Calculations on CdHgSSe (#160) (at 1 GPa) with DFT-PBE yield a volume per atom of 28 Å³/atom.

Calculations on Cu₂MgWO₆ (#146) with PET-OMat-S (machine-learned potential) yield a volume per atom of 11 Å³/atom.

Calculations on InAuO (Cmme) (at 3 GPa) with PET-OMat-S (machine-learned potential) yield a volume per atom of 20 Å³/atom.

With CHGNet 0.3.0 (machine-learned potential), we obtain for Cr₂Te₃ (#163) (biaxial ε∥ = +3%, (0001) plane) a volume per atom of 26 Å³/atom. Experiment gives unstrained Cr2Te3 (P-31c) a volume of 24.27 Å³/atom (diffraction).

Calculations on La₄AgHgCu₂Sb₈ (#121) (-2% [001] uniaxial strain) with DFT-PBE yield a volume per atom of 26 Å³/atom.

Calculations on CuBr2 (C2/m) (-0.8% biaxial strain in the (001) plane) with r2SCAN+D3(BJ) yield a volume per atom of 24 Å³/atom. In experiments on unstrained CuBr2 (C2/m), the volume is 25.58 Å³/atom (293 K, diffraction).

With DFT-PBE, we obtain for HfO2 (Pca21) a volume per atom of 11 Å³/atom. In experiments on HfO2 (P21/c), the volume is 11.53 Å³/atom (diffraction).

With DFT-PBE, we obtain for TiV₃O₈ (#47) a volume per atom of 10 Å³/atom.

With SevenNet-0 (machine-learned potential), we obtain for ScLuO3 (P3m1) a volume per atom of 12 Å³/atom.

With r2SCAN+D3(BJ), we obtain for MgSnO₂ (#99) (at 2 GPa) a volume per atom of 16 Å³/atom.

With DFT-PBEsol, we obtain for Ca₂HgSb (#225) a volume per atom of 27 Å³/atom.

Calculations on RuPdZn₂ (#25) with PET-MAD-S 1.6 (machine-learned potential) yield a volume per atom of 14 Å³/atom.